First-principles data

Calculations on Cd2 Mg1 S3 (P3m1, no. 156) with PET-OMAD-S (machine-learned potential) yield an elastic constant C44 of 14.64 GPa, a Poisson's ratio (Hill average) of 0.369, a longitudinal speed of sound in a polycrystal of 4.503 km/s, a transverse speed of sound in a polycrystal of 2.053 km/s and an elastic Debye temperature of 238.8 K.
Experimentally, ZrC (Fm-3m) has a volume of 12.98 Å³/atom (298 K, diffraction). With LDA, we obtain for rock-salt ZrC (Fm-3m) a volume of 12.5 Å³/atom.
Calculations on layered LiCoO2 (+1.5% biaxial strain in the (0001) plane, other dimensions held) with mBJ yield a calculated smallest direct gap of 3.900 eV.
With PBEsol, we obtain for Al1 N2 Sc1 (P$\bar{4}$m2, no. 115) ((001) biaxial strain, ε = +2%) a strain normal to the (001) plane of -2.740 %.